K2PbSnO3 (space group No. 5), +2% isotropic strain within the (001) plane by PBE+D3(BJ) => average volume per atom 21.9 Å3/atom
BaAl4 (space group No. 139), at a pressure of 2 GPa by PET-OMat-S (machine-learned potential) => average volume per atom 22.9 Å3/atom
KSe (space group No. 189) by optB88-vdW => average volume per atom 34.4 Å3/atom
Ag2LiCl2Br (space group No. 156), -1.5% isotropic strain within the (0001) plane by PET-MAD-S 1.6+D3(BJ) (machine-learned potential) => average volume per atom 20.2 Å3/atom
Li2Be2CTe (space group No. 99), at a pressure of 10 GPa by GGA-PBE => average volume per atom 11.4 Å3/atom
CuAu-ordered InGaP2 (space group P-4m2) by GGA-PBE => average volume per atom 23.5 Å3/atom
H2Mg2SiO5 (space group No. 44), +1% isotropic strain within the (001) plane by MACE-MPA-0+D3(BJ) (machine-learned potential) => average volume per atom 11.8 Å3/atom
wurtzite AlAs by GGA-PBE => average volume per atom 23.6 Å3/atom; vs expt.: AlAs (F-43m): volume = 22.67 Å³/atom (diffraction)
TaReSe4 (space group No. 187) by PBE+D3(BJ) => average volume per atom 20.3 Å3/atom
ordered Ga0.75Al0.25P0.75As0.25 (space group No. 8), -1.5% isotropic strain within the (001) plane by PET-OMat-S (machine-learned potential) => average volume per atom 21.1 Å3/atom
ErFeNiSi2 (space group No. 119) by GGA-PBE => average volume per atom 14.8 Å3/atom
Ga3Ge2 (space group No. 127) by r²SCAN (remark: doubtful) => average volume per atom 19.4 Å3/atom
La3Mn2Co7Ga6 (space group No. 65) by GGA-PBE => average volume per atom 16.1 Å3/atom
ordered SrZr0.5Ti0.5O3 (space group No. 123) by SevenNet-l3i5 (machine-learned potential) => average volume per atom 13.6 Å3/atom
ordered HgS0.2Te0.8 (space group No. 160) by Stillinger-Weber (force field) => average volume per atom 31.7 Å3/atom
HfVS4 (space group P-3m1), -3.6% biaxial strain in the (0001) plane by rev-vdW-DF2 => average volume per atom 18.5 Å3/atom
rock-salt TaN by GGA-PBEsol => average volume per atom 10.5 Å3/atom; vs expt.: TaN (P6/mmm): volume = 11.28 Å³/atom (diffraction)
GdRu2 (space group No. 227), +2.4% isotropic strain within the (001) plane by LDA => average volume per atom 17.1 Å3/atom
MnFe2Co (space group No. 47), -0.75% uniaxial strain parallel to [100] by MACE-MPA-0 (machine-learned potential) => average volume per atom 11.6 Å3/atom
BaSrZr2O6 (space group P4/mmm) by PET-OMat-S (machine-learned potential) => average volume per atom 14.9 Å3/atom
CaF2-type NiSi2, -2.4% uniaxial strain parallel to [001] by GFN1-xTB (tight binding) => average volume per atom 15.0 Å3/atom; vs expt.: unstrained NiSi2 (Fm-3m): volume = 13.17 Å³/atom (diffraction)
PbAl2ZrO6 (space group No. 44) by GGA-PBEsol => average volume per atom 10.5 Å3/atom
Ge3Si (space group P3m1) by GGA-PBE => average volume per atom 23.1 Å3/atom
L12 Fe3Ga, -0.75% isotropic strain within the (001) plane by GGA-PBEsol => average volume per atom 11.8 Å3/atom; vs expt.: unstrained Fe3Ga (Pm-3m): volume = 12.45 Å³/atom (diffraction)